According to PBEsol, tetragonal RbLi₂BN₂ (space group I4/mmm) has an ε(0) of 11. According to PBEsol+D3, tetragonal Rb₂Mg₂PBi (space group P4mm) has a calculated electronic band gap of 0.6 eV. At the PET-MAD-S 1.6 (machine-learned potential) level, tetragonal TiIrPt₂ (space group P4/mmm) shows an atomic volume of 15 Å^3/atom. At the PBEsol level, PtSi2 (space group Cmce) shows a calculated electronic band gap of 0.0 eV. According to LDA, monoclinic CuAlSeTe (space group Cc) has an electron effective mass of 0.11 mₑ. According to r2SCAN+D3(BJ)-ATM, SrYInSnO6 (space group R3) has an ε(0) of 13. At the vdW-DF-cx level, cubic Ti₃Cu (space group Pm3̄n) shows an atomic volume of 15 Å^3/atom. As measured, Ti3Cu (P4/mmm) has a volume of 15.53 Å³/atom (diffraction). According to HSE06+BSE, tetragonal ZrSiO₄ (space group I4₁/amd) (+2% biaxial strain in the (110) plane, other dimensions held) has an electron–hole binding energy of the lowest direct excitonic state of 0.877 eV, a lowest optically allowed excitonic transition energy of 5.596 eV and an index of refraction at 589 nm (excitons included) of 2.050. Experimentally, unstrained ZrSiO4 (zircon, I41/amd) has a refractive index of 1.96.